Calculated properties

At the r2SCAN meta-GGA level, TiVSn (P-3m1) shows an average volume per atom of 17.6 A^3/atom.
According to r2SCANh, LuBiO$_{3}$ (P4/nmm) has an average volume per atom of 15.5 A^3/atom.
At the r2SCAN meta-GGA level, RbAlF$_{4}$ (rubidium tetrafluoroaluminate) (P-62m) shows an average volume per atom of 14.6 A^3/atom. Measurements on RbAlF4 (P4/mbm) find a volume of 13.74 Å³/atom (diffraction).
At the r2SCAN meta-GGA level, Fe3IrP2 (Pmc21) shows an average volume per atom of 11.5 A^3/atom.
According to r2SCAN+rVV10, CoCl$_{2}$ (cobaltous chloride) (Pbca) has an average volume per atom of 17.3 A^3/atom. Experiment gives CoCl2 (R-3m) a volume of 21.09 Å³/atom (diffraction).
At the DFT (PBE) level, CuGaF$_{6}$ (P2$_{1}$/c) shows an average volume per atom of 12.3 A^3/atom.
According to r2SCAN meta-GGA, Hg$_{3}$Ga$_{6}$S$_{11}$ (P1) has an average volume per atom of 23.3 A^3/atom.
According to r2SCAN+U+rVV10, TiCl (titanium monochloride) (C2/m) has an average volume per atom of 20.0 A^3/atom.
At the HSE06 hybrid DFT level, BeHfO$_{3}$ (Pnma) shows an average volume per atom of 8.6 A^3/atom.
At the r2SCAN meta-GGA level, Na2AuSb (Cmcm) shows an average volume per atom of 25.7 A^3/atom. In the lab, it shows a volume of 25.62 Å³/atom (diffraction).
At the r2SCAN+rVV10 level, LaCBr (C2/m) shows an average volume per atom of 25.2 A^3/atom.
According to r2SCAN meta-GGA, alpha-molybdic anhydride has an average volume per atom of 13.0 A^3/atom. As measured, it has a volume of 12.69 Å³/atom (diffraction).
According to r2SCAN+U, MnAl$_{2}$SiO$_{6}$ (C2) has an average volume per atom of 10.1 A^3/atom.
At the r2SCAN meta-GGA level, ZrBe2Si2 (P-3m1) shows an average volume per atom of 14.8 A^3/atom.
According to r2SCAN meta-GGA, MoMnB2 (Pmc21) has an average volume per atom of 9.6 A^3/atom.
According to r2SCAN+U+rVV10, NaMn$_{4}$O$_{8}$ (C2/m) has an average volume per atom of 12.3 A^3/atom.
According to r2SCAN+rVV10, TlAgLu2Se4 (R-3m) has an average volume per atom of 25.3 A^3/atom.
At the HSE06 hybrid DFT level, Ba$_{2}$Sr(O$_{2}$)$_{3}$ (Immm) shows an average volume per atom of 15.7 A^3/atom.
At the r2SCAN meta-GGA level, MnVO3 (P-1) shows an average volume per atom of 10.4 A^3/atom.
According to r2SCAN meta-GGA, FeSi2 (Cmce) has an average volume per atom of 12.2 A^3/atom. Experiment gives it a volume of 12.54 Å³/atom (diffraction).
According to r2SCAN meta-GGA, MgZnS2 (P63mc) has an average volume per atom of 19.3 A^3/atom.
According to r2SCAN meta-GGA, KNaRh$_{4}$As$_{4}$ (P4/mmm) has an average volume per atom of 20.4 A^3/atom.
At the r2SCAN meta-GGA level, La$_{2}$AgTl (P4/mmm) shows an average volume per atom of 29.5 A^3/atom.
At the r2SCAN+U level, SrCrO$_{2}$ (Cmcm) shows an average volume per atom of 14.7 A^3/atom.
At the r2SCAN+rVV10 level, RbCrBr$_{3}$ (P2$_{1}$/c) shows an average volume per atom of 29.7 A^3/atom.
According to r2SCAN+rVV10, Fe3Cl8 (P2/m) has an average volume per atom of 22.5 A^3/atom.
At the r2SCAN meta-GGA level, ScNbO4 (I-4m2) shows an average volume per atom of 13.2 A^3/atom.
According to DFT (PBE), Pu$_{3}$Ru$_{2}$Ag (P4/mmm) has an average volume per atom of 21.0 A^3/atom.
At the r2SCAN+U level, Ba$_{2}$HfZrO$_{6}$ (Fm-3m) shows an average volume per atom of 14.7 A^3/atom.
At the DFT (PBE) level, Ti3Ta2Al15 (I4/mmm) shows an average volume per atom of 15.9 A^3/atom.
At the r2SCAN+rVV10 level, VCrAs2O6 (#163) shows an average volume per atom of 13.0 A^3/atom.
According to r2SCAN meta-GGA, Co$_{2}$Ni$_{3}$Ga$_{6}$ (P4/mmm) has an average volume per atom of 12.7 A^3/atom.